Calculated properties

## C9H10N2O5 (space group P-1)
r2SCAN+rVV10 results
electron effective mass: 3.70 m_0

## thallium silver zirconium bromide (TlAg₂ZrBr₈) (space group P2/m)
r2SCAN+rVV10 results
E_form: -0.94 eV per atom

## Pt5Cu7 (space group C222)
r2SCAN meta-GGA results
bare intraband plasma frequency ħω_p: 4.60 eV
smallest principal value of unscreened ħω_p: 3.66 eV
plasmonic figure of merit −ε′/ε″ at 633 nm: 0.64
absorptance averaged over the solar spectrum in the opaque limit: 30 %
visible light transmission (VLT) through a 10 nm film: 22 %
energy width ΔE of the hyperbolic window: 0.00 eV

## lanthanum telluride (La₂Te) (space group I4/mmm)
r2SCAN+rVV10 results
interband ε2 at 0.5 eV: 53
interband ε2 at 0.75 eV: 40
interband ε2 at 1 eV: 40
interband ε2 at 1.25 eV: 26
interband ε2 at 1.5 eV: 19
interband ε2 at 2 eV: 11

## kagome SnFe (space group P6/mmm)
r2SCAN meta-GGA results
bare intraband plasma frequency ħω_p: 4.90 eV
smallest principal value of unscreened ħω_p: 4.51 eV
energy of the lowest plasmon mode: 15.58 eV
plasmonic figure of merit −ε′/ε″ at 633 nm: 0.31
absorptance averaged over the solar spectrum in the opaque limit: 39 %
visible light transmission (VLT) through a 10 nm film: 31 %
experiment: plasma energy = 2.38 eV (single crystal, along c)

## Y3Ru3Ga (space group Cmcm)
r2SCAN meta-GGA results
average Bader charge of Y: 1.57 e
average Bader charge of Ru: -1.48 e
average Bader charge of Ga: -0.27 e

## ruthenium iridium antimonide (RuIrSb₆) (space group C2/m), 193Ir Mössbauer resonance
r2SCAN+rVV10 results
Ir Mössbauer isomer shift with respect to iridium metal: -0.41 mm/s

## intermetallic Ti₈CoNi₃ (space group P4/mmm)
r2SCAN meta-GGA results
remark: metallic, and in good metals electrons carry most of the heat
ratio of bulk to shear moduli (K/G): 2.18
compressional wave velocity: 6.37 km s⁻¹
transverse sound velocity: 3.40 km s⁻¹
mean acoustic wave velocity: 3.80 km s⁻¹
Debye temperature θD: 465 K
lower limit of lattice thermal conductivity: 1.2 W/m·K